DFT results

When Ga2Y (P6/mmm) is calculated with DFT-LDA, the lowest q = 0 optical phonon frequency ν_opt (minus sign if imaginary) is -27.62 1/cm.
We ran DFT (PBEsol) on HP3-S2Si (-1.5% axial strain in the [100] direction) and found that its mean atomic volume is 21.5 A^3/atom. Measurements on unstrained S2Si (I-42d) find a volume of 21.34 Å³/atom (diffraction).